crystal; symmetry; system; method; calculated E_g^dir [eV]; experiment
GeHfO8SiTi; Imm2; -; DFT (PBE); 1.360; -
BaSrTi2O6 (BST50); P4mm; [100] axis strained uniaxially by +1.2%; DFT (PBE); 2.361; BaSrTi2O6 (alloy, Pm-3m): smallest direct gap = 3.96 eV (film, optical transmittance)
CdMgSe2; R3m; ε_biax = -0.5% in the (10-10) plane; PBE0@PBE; 2.740; -
Cd2SSe; P-4m2; ε_biax = -1.5% in the (001) plane; WC; 0.616; -
wurtzite boron arsenide; -; ε_biax = +1% in the (0001) plane; DFT (PBE); 1.815; unstrained BAs (zinc blende, F-43m): smallest direct gap = 4.12 eV (300 K, spectroscopic ellipsometry)
Ge2SeTe; Pmc21; ε_biax = +2.4% in the (001) plane; hybrid DFT (HSE06); 1.124; -
As2H4MgO8; P-1; -; HSE06@PBE; 5.457; -
HfSSe; P3m1; -; GW (G₀W₀@PBEsol); 2.346; -
LaYO3 (lanthanum yttrium oxide); P3m1; ε_biax = -1.5% in the (10-10) plane; GW (G₀W₀@PBE); 6.004; -
alumotantite (aluminium tantalate); -; ε_biax = -0.5% in the (001) plane; hybrid DFT (HSE06); 4.960; -
Br2ClIIn2Tl2; P4mm; [110] axis strained uniaxially by -1.2%; HSE06@PBE; 2.069; -
CdSSe4; Pmn21; -0.8% uniaxial strain along [100]; HSE06@PBE; 1.313; -